First-principles data

Co3PdGeSi3 (R3) by PET-OMat-S (machine-learned potential) => bulk modulus 181 GPa
hexagonal rubidium magnesium trifluoride, neutral missing F atom (site 2 of 2), 30 atoms per supercell by PBEsol (remark: doubtful) => net spin moment of the cell 0.125 μB, largest spin moment on one atom 0.004 μB
monoclinic hafnium(IV) oxide (P21/c, no. 14) by PET-MAD-S 1.6 (machine-learned potential) => volume 11.6 Å³/atom [experimental value: volume 11.53 Å³/atom (diffraction)]
ordered Hf2.5Zr0.5N2 (Pm, no. 6) by PET-MAD-S 1.6 (machine-learned potential) => formation energy -1.58 eV/atom